Sc2ZrZnCu2Al3 (space group No. 38) by r2SCAN+SOC -> N(E) within ~0.2 eV of EF 0.518 states/eV per atom
HfZrSn2S8 (space group No. 8) by PET-OMat-S+D3(BJ) (machine-learned potential) -> formation enthalpy -1.12 eV per atom
Ti2Si (space group No. 140) by LDA -> N(E) within ~0.4 eV of EF 0.662 states/eV per atom
SrCaPd2O6 (space group No. 38) by r2SCAN (remark: doubtful) -> average high-frequency dielectric constant 8.403, direction-averaged n(0) 2.899
HfCu2 (space group No. 191) by HSE06 -> lowest Γ-point phonon frequency excluding acoustic modes (imaginary reported as negative) 112.8 cm^-1
Cu5InSb (space group No. 123) by PBEsol -> N(E) within ~0.2 eV of EF 0.326 states/eV per atom
LaRuIrB2 (space group No. 119) by PET-OMat-S (machine-learned potential) -> formation enthalpy -0.60 eV per atom
BeS (space group P-3m1) by r2SCAN+D3(BJ) (remark: without LO-TO splitting) -> highest-frequency Γ mode without LO–TO splitting 600 cm^-1
MgCdZn4Te6 (space group No. 156) by MS0 -> direction-averaged hole mass mh (harmonic mean) 0.311 m0
Sn2AsS (space group R-3m) by PBEsol -> computed band gap 0.00 eV
Ta4CoSi (space group No. 97), -1.6% uniaxial strain parallel to [110] by HSE06 -> mean atomic volume 15.5 A^3/atom
Cd4Zn3S6Se (space group No. 160), at a pressure of 2 GPa by r2SCAN+D3(BJ) -> mean atomic volume 22.2 A^3/atom
CdO (cadmium(II) oxide) (space group No. 87) by PET-OMat-S (machine-learned potential) -> mean atomic volume 20.2 A^3/atom; vs measured: CdO (Fm-3m): volume = 12.95 Å³/atom (diffraction)
Hf2MoN3 (space group Immm) by PET-MAD-S 1.6 (machine-learned potential) (remark: without LO-TO splitting) -> highest-frequency Γ mode without LO–TO splitting 516 cm^-1
YVB4 (space group No. 191) by LDA (VWN)+SOC -> N(E) within ~0.2 eV of EF 0.211 states/eV per atom
HfZr3Pd2 (space group No. 99), at a pressure of 2 GPa by HSE06 -> mean atomic volume 19.6 A^3/atom